Simulation summary

According to GGA-PBEsol, fcc Al (+0.5% equibiaxial strain in (110)) (remark: doubtful: the k-mesh, or the interpolation on it, may be too coarse) has a strain energy per atom of 0.185 meV atom⁻¹ and a direction-averaged in-plane stress σip (positive for tension) of 0.609 GPa. At the PBE+D3 level, B2AsSb (R3m, No. 160) (+3% [0001] uniaxial strain, lateral dimensions fixed) shows a directionally averaged hole effective mass (harmonic mean) of 0.231 m_0. According to GGA-PBE, argutite (GeO2) (-1.2% equibiaxial strain in (001)) has a V/N of 9.8 A^3/atom. In experiments on unstrained GeO2 (P42/mnm), the volume is 9.20 Å³/atom (diffraction). At the LDA level, Ga2AlP2Sb (I-4m2, No. 119) (lattice fixed to that of Ga2AlP2As) shows a calculated energy band gap of 0.63 eV. At the PET-OMAD-S (machine-learned potential) level, Ga2S3 (R-3c, No. 167) shows a compression modulus of 91 GPa. In the lab, Ga2S3 (Cc) shows a bulk modulus of 47 GPa (powder, high-pressure X-ray diffraction). According to GGA-PBEsol, CdZnSSe (R3m) has a compression modulus of 61 GPa. According to GGA-PBEsol, AlB2-type HfB2 (P6/mmm) has a compression modulus of 266 GPa. In the lab, it shows a bulk modulus of 282 GPa (powder, radial X-ray diffraction under pressure). According to PET-OMat-S+D3(BJ) (machine-learned potential), hexagonal La2O2S (P-3m1) (at 4 GPa) has a lattice thermal conductivity at 300 K, averaged over x, y and z of 15.37 W m-1 K-1, a κL perpendicular to c at 300 K of 16.69 W m-1 K-1, a lattice thermal conductivity κL along c at 300 K of 12.72 W m-1 K-1 and an average κL at 300 K (isotopically pure) of 15.39 W m-1 K-1. Measurements on La2O2S (hexagonal, P-3m1) at ambient pressure find a thermal conductivity of 0.05 W/(cm K) (single crystal). According to PBE0@PBE, rocksalt CaSe (Fm-3m, No. 225) (under an applied pressure of 6 GPa) has a calculated min. direct gap of 4.632 eV. In the lab, CaSe (NaCl type, Fm-3m) at ambient pressure shows a smallest direct gap of 4.9 eV (single crystal, 2 K, direct gap at X point). According to Stillinger-Weber (force field), wurtzite ZnS (P63mc) (-3% uniaxial strain along [0001]) has a V/N of 19.7 A^3/atom. Experimentally, unstrained ZnS (P63mc) has a volume of 19.81 Å³/atom (diffraction). According to GGA-PBEsol, scheelite ZrGeO4 has a VRH shear modulus G of 92.12 GPa, a Young's modulus (Voigt–Reuss–Hill average) of 243.0 GPa, a c11 of 407.0 GPa, a c12 of 174.5 GPa and a c13 of 136.8 GPa. At the GGA-PBEsol level, TaRhAl2 (P4/mmm, No. 123) shows a lowest zone-center optical phonon frequency (negative if imaginary) of 102.1 cm⁻¹, a phonon-limited basal-plane resistivity at 300 K of 15.09 μΩ-cm, a phonon-limited resistivity along the c axis at 300 K of 27.70 μΩ-cm, a λep of 0.430 and a mean free path of electrons at 300 K of 6.824 nm. At the GGA-PBEsol level, Sn3PbSe4 (Pm-3m, No. 221) shows a VRH shear modulus G of 30.32 GPa, a Young's modulus (Voigt–Reuss–Hill average) of 77.28 GPa, a max. Γ phonon freq. (computed cell) of 110.8 cm⁻¹, a mixing energy relative to PbSe and SnSe in the Fm-3m structure of 5.819 meV atom⁻¹, a Poisson's ratio (Hill) of 0.274 and a longitudinal acoustic velocity (polycrystalline average) of 3.784 km s⁻¹. According to GGA-PBEsol, SrGaSnH (P3m1) has a lowest zone-center optical phonon frequency (negative if imaginary) of 106.9 cm⁻¹. At the HSE06@PBE level, hexagonal La2O3 (+2.4% equibiaxial strain in (0001)) shows a calculated energy band gap of 5.44 eV. When unstrained La2O3 (P-3m1) is measured, the band gap is 6.0 eV (approximate). At the r²SCAN level, MgGeN2 (P3m1, No. 156) (+3% equibiaxial strain in (0001)) shows a calculated energy band gap of 0.23 eV. When MgGeN2 (Pna21) is measured, the band gap is 4.28 eV (film, optical transmittance).